{"formula": "ordered CaZn2S2.5Te0.5", "sg": "P3", "xc": "hybrid DFT (HSE06)", "calculated energy gap [eV]": 2.95}
{"formula": "ordered W0.25Mo0.75Se2", "sg": "P-6m2", "case": "-3% (0001) biaxial strain", "xc": "GW (G0W0 from r2SCAN)", "calculated energy gap [eV]": 1.38}
{"formula": "Fe3AlInSi3", "sg": "P-1", "xc": "TASK", "calculated energy gap [eV]": 0.32}
{"formula": "InAl3BAs5", "sg": "R3m", "xc": "hybrid DFT (HSE06)", "calculated energy gap [eV]": 0.30}
{"formula": "ordered Sn0.125Ge0.625Si0.25", "sg": "Pmm2", "xc": "vdW-DF3-opt2", "calculated energy gap [eV]": 0.00}
{"formula": "Ge4Si7C", "sg": "P3m1", "case": "+1.5% (0001) biaxial strain, out-of-plane dimension fixed", "xc": "GFN1-xTB (tight binding)", "calculated energy gap [eV]": 0.15}
{"formula": "ordered EuMg0.5Zn0.5Al3", "sg": "C222", "case": "+3% (100) biaxial strain, out-of-plane dimension fixed", "xc": "hybrid DFT (HSE06)", "calculated energy gap [eV]": 0.00}
{"formula": "Nb4Ta3Mo2", "sg": "P-3m1", "case": "at 4 GPa", "xc": "r2SCAN+SOC", "calculated energy gap [eV]": 0.00}
{"formula": "ordered TaGa0.75Al0.25", "sg": "Pmm2", "case": "uniaxial strain ε = +1.5% along [001]", "xc": "HISS+SOC", "calculated energy gap [eV]": 0.00}
{"formula": "ordered Ca3As1.5P0.5", "sg": "Cm", "case": "lattice parameters set to Sr6As3P values", "xc": "hybrid DFT (HSE06)", "calculated energy gap [eV]": 1.34}
{"formula": "A15 trichromium silicide", "case": "+1% (001) biaxial strain", "measured": "unstrained Cr3Si (A15, Pm-3n): band gap = 0 eV (metallic, no gap)", "xc": "DFT (PBEsol)", "calculated energy gap [eV]": 0.00}
{"formula": "Nb3Co4Ge4", "sg": "Immm", "case": "lattice parameters set to Hf3Co4Ge4 values", "xc": "optB86b-vdW", "calculated energy gap [eV]": 0.00}
{"formula": "C18H4Cl4N4S4", "sg": "P-1", "xc": "SCAN0", "calculated energy gap [eV]": 2.78}
{"formula": "Fe2P2O7", "sg": "C2/m", "case": "+1% uniaxial strain along [010], other dimensions held", "xc": "hybrid DFT (HSE06)", "remark": "doubtful: this method may have relaxed the cell to another structure than the given one", "calculated energy gap [eV]": 1.27}
{"formula": "TaMoSi2C4", "sg": "P3m1", "case": "pressure: 6 GPa", "xc": "HSE12s", "calculated energy gap [eV]": 0.00}
{"formula": "Nb7Ru", "sg": "Im-3m", "xc": "mBEEF", "calculated energy gap [eV]": 0.00}
{"formula": "Ga8N3As4Sb", "sg": "P3m1", "xc": "DFT (r2SCAN)", "calculated energy gap [eV]": 0.00}
{"formula": "ordered InP0.25As0.25Sb0.5", "sg": "Aem2", "case": "pressure: 1 GPa", "xc": "hybrid DFT (HSE06)", "calculated energy gap [eV]": 0.44}
{"formula": "α-sodium monouranate", "case": "under +3% shear between [100] and [010]", "xc": "DFT (PBEsol)", "calculated energy gap [eV]": 1.88}
{"formula": "AgZnCdTlS4", "sg": "C2", "xc": "CAM-B3LYP", "calculated energy gap [eV]": 4.02}
{"formula": "B2 TiCo", "sg": "Pm-3m", "measured": "band gap = 0 eV (a metal, no gap)", "xc": "hybrid DFT (HSE06)", "remark": "doubtful", "calculated energy gap [eV]": 0.00}
{"formula": "Au2Bi2O2SSe", "sg": "P4mm", "xc": "evGW0@r2SCAN", "calculated energy gap [eV]": 0.51}
{"formula": "ordered Cd0.25Zn0.75Se0.75Te0.25", "sg": "R3m", "case": "lattice parameters set to MgZn3Se3Te values", "xc": "SOGGA", "calculated energy gap [eV]": 0.51}
{"formula": "Ba3BiO", "sg": "Pm-3m", "case": "+2% biaxial strain in the (111) plane", "xc": "hybrid DFT (HSE06)", "calculated energy gap [eV]": 0.00}
{"formula": "FeSi-type ruthenium monosilicide", "sg": "P213", "case": "uniaxial strain ε = +2.4% along [110]", "measured": "unstrained RuSi (P213): band gap = 0.26 eV (electrical transport)", "xc": "DFT (PBEsol)", "remark": "doubtful: the gap is so narrow that the bands may be crossed or inverted", "calculated energy gap [eV]": 0.13}
{"formula": "C12H6Se6", "sg": "C2/c", "case": "at 2 GPa", "xc": "RS-DDH", "calculated energy gap [eV]": 1.82}
{"formula": "Sr2MgSe3", "sg": "Immm", "xc": "hybrid DFT (HSE06)", "calculated energy gap [eV]": 3.02}
{"formula": "HfTi2Cr2N5", "sg": "R3m", "case": "+2.4% (0001) biaxial strain, out-of-plane dimension fixed", "xc": "HSE12", "calculated energy gap [eV]": 0.00}
{"formula": "ordered Mg0.25Hg0.75S0.5Se0.5", "sg": "R3m", "case": "-2% (0001) biaxial strain", "xc": "DFT (LDA)", "calculated energy gap [eV]": 0.00}
{"formula": "C10H10F4N2Pt", "sg": "C2/m", "xc": "GW (G0W0 from HSE06)", "calculated energy gap [eV]": 3.44}
{"formula": "AuSbO2", "sg": "R-3m", "xc": "MS0", "calculated energy gap [eV]": 0.00}
{"formula": "SmCoGe", "sg": "P4/nmm", "case": "lattice parameters set to SmCoSi values", "xc": "mBEEF", "calculated energy gap [eV]": 0.00}